r²SCAN gives the (10-10) surface of Na2ThF6 (P321) (5.2 Å film) a conduction band minimum below the vacuum level of 1.0 eV. LDA (VWN) predicts that the point defect Ge_Au^{0} (next to 6 Sb) in Au4GeSb3 (Pm-3m, cubic) (32-atom cell) (remark: doubtful) has a mean density of states in a window of roughly ±0.4 eV centred on EF of 0.477 states/eV per atom. HSE gives the (010) surface of YScO4 (Cm) (8.9 Å film) a theoretical minimum direct energy gap of 3.980 eV. r²SCAN gives Pd8CuGe2 (Immm, orthorhombic) a V/N of 15 A^3/atom. r²SCAN gives Sn substituting for Ge in Mg3IrGa3Ge2 (P31m) (1 in 6) a mean density of states in a window of roughly ±0.4 eV centred on EF of 0.319 states/eV per atom. SevenNet-l3i5 (machine-learned potential) predicts that Cd2OTe (110) (I-42d, tetragonal) (8.2 Å film) has a surface energy σ of 0.3 J m-2. r²SCAN gives the (100) surface of CdSe (Pmmn) (4.3 Å film) an E_vac − E_VBM of 6.2 eV. In experiments on CdSe (P63mc), the ionisation energy is 6.6 eV (photoemission threshold). HSE06+D3(BJ) predicts that an atomically thin sheet of PdGeSe4 (P2/m, monoclinic) (2 layers) has a conduction band minimum below the vacuum level of 5.4 eV. PET-OMAD-S (machine-learned potential) predicts that In2Ga6As2Bi3Sb3 (C2, monoclinic) has an aggregate shear-wave velocity VS of 1.831 km/s and a Debye temperature from elastic wave velocities of 197.1 K. LDA gives CaSn2Te3 (11-20) (P-3m1, trigonal) (6.7 Å film) (remark: doubtful: it includes the strain energy of another functional's geometry) a surface energy σ of 0.6 J m-2. SevenNet-0 (machine-learned potential) gives Na substituting for La (site 1 of 2) in cubic La2O3 (Ia-3) (1 in 16) a substitution energy of 7.5 eV. QSGW gives wurtzite ZnS (P63mc) a theoretical widest gap in the density of states around EF of 4.235 eV and a theoretical E_gap (HOMO-LUMO) of 4.235 eV. When it is measured, the band gap is 3.91 eV (2H, 2 K, gap at Gamma). LDA gives In2Ga3AsSb4 (11-20) (R3m, rhombohedral) (8.8 Å film) a theoretical band-gap energy of 0.8 eV. SevenNet-l3i5 (machine-learned potential) predicts that the point defect Nb_Sc in ScCu5Sn2 (P4/mmm, tetragonal) (1 in 4) has a substitution energy of 1.6 eV. r²SCAN predicts that CaAg2Ge2 (100) (I4/mmm, tetragonal) (6.4 Å film) (remark: doubtful) has a mean density of states in a window of roughly ±0.2 eV centred on EF of 0.371 states/eV per atom. v2-sregTM predicts that the point defect Pb_Nb in β-diniobium carbide (1 in 18) has a mean density of states in a window of roughly ±0.4 eV centred on EF of 0.475 states/eV per atom. r²SCAN predicts that Mg3Y3CuZn2 (10-10) (P-62m, hexagonal) (19.2 Å film) has a surface energy σ of 1.3 J m-2. r2SCANh predicts that PbSnTe2 (R3m, rhombohedral) has a theoretical widest gap in the density of states around EF of 0.898 eV and a theoretical E_gap (HOMO-LUMO) of 0.898 eV. r²SCAN predicts that the point defect Na_Mo (site 2 of 2) in α-nickel molybdate (1 in 4) (remark: doubtful) has a substitution energy of 8.7 eV. HSE12s predicts that LaCoRhPt3 (Imma, orthorhombic) (remark: not the ground state) has a mean density of states in a window of roughly ±0.4 eV centred on EF of 0.405 states/eV per atom, an electron spin polarization in an energy window around EF of -10.01 %, a highest spin magnetic moment among all atomic sites of 2.674 μB and a mixing enthalpy with respect to Cmmm LaRh2Pt3 and Cmmm LaCo2Pt3 of -39.88 meV atom⁻¹. DD-r2SCANH predicts that the point defect In_V (10-fold site) in SrV3O7 (Pmmn, orthorhombic) (1 in 12) has a total magnetic moment per cell of 10 μB and a highest spin magnetic moment among all atomic sites of 1.053 μB. GGA-PBEsol predicts that Zr8Ga4CN3 (P-3m1, trigonal) has a mean density of states in a window of roughly ±0.4 eV centred on EF of 0.346 states/eV per atom. r²SCAN predicts that Ta4NbTe4 (I4/m, tetragonal) (remark: doubtful: it relaxed to a cell whose proportions differ from the given one's by over 8%) has an enthalpy of formation of -0.2 eV per atom. MS1 predicts that the point defect V_Zr^{0} in HfZrAg (P4/nmm, tetragonal) (24-atom cell, from the pure elements) (remark: doubtful: it includes the strain energy of another functional's geometry) has a defect formation energy of 2.7 eV.